First-principles data

Si2CN4 (Aea2)
functional: WC
remark: doubtful
hole mass (harmonic mean over directions): 1.899 m_e

Y2CoPd3 (R-3m)
functional: r2SCAN
theoretical band gap: 0.00 eV

silicon carbide (SiC) (P3m1)
functional: PBEsol
hole mass (harmonic mean over directions): 0.567 m_e
median energy of the optical transitions: 7.180 eV
measured: SiC (6H, P63mc): hole mass 1 m_e (single overall value)

lanthanum fluoride selenide (LaSeF) (P63/mmc), -1% (0001) biaxial strain
functional: HSE06@PBE
theoretical smallest direct gap: 2.819 eV
measured: unstrained LaSeF (P63/mmc): band gap 2.81 eV (powder, diffuse reflectance)

HP-clinoenstatite magnesium metasilicate, (100) plane strained biaxially by +2%, remaining dimensions unchanged
functional: DD-RSH-CAM
onset of strong absorption (10 per μm): 10.03 eV
reflectance at 589 nm: 4.490 %
refractive index at 589 nm: 1.538
extinction coefficient at 589 nm: 0.000
refractive index at 193 nm: 1.615
extinction coefficient at 193 nm: 0.000
measured: unstrained MgSiO3 (clinoenstatite, P21/c): refractive index 1.66 (at 589 nm)

Sr2LiO2I (R-3m)
functional: PBEsol
elastic constant C13: 27.28 GPa
elastic constant C33: 84.38 GPa
elastic constant C44: 12.66 GPa
Poisson's ratio (Hill average): 0.329
longitudinal speed of sound in a polycrystal: 4.248 km/s
transverse speed of sound in a polycrystal: 2.147 km/s

In8Ge3 (C2/m), +2.4% (001) biaxial strain
functional: PBEsol
mean in-plane stress, positive in tension: 0.295 GPa

AlSnSb (P-3m1)
functional: PBEsol
hole mass (harmonic mean over directions): 0.069 m_e

NbMo (Imm2)
functional: PET-OMAD-S (machine-learned potential)
volume: 16.3 Å³/atom

C6H2F4O2 (P21/c), +3% biaxial strain in the (010) plane, other dimensions held
functional: HSE06+D3(BJ)
theoretical smallest direct gap: 4.306 eV
energy relative to the unstrained cell: 2.261 meV/atom
mean in-plane stress, positive in tension: 0.982 GPa

α-carbon tetrafluoride (C2/c), at a pressure of 2 GPa
functional: HSE06+D3
theoretical band gap: 12.30 eV

hafnium germanate (HfGeO4) (Cmmm)
functional: PBEsol
remark: without LO-TO splitting
highest zone-center phonon: 800 cm-1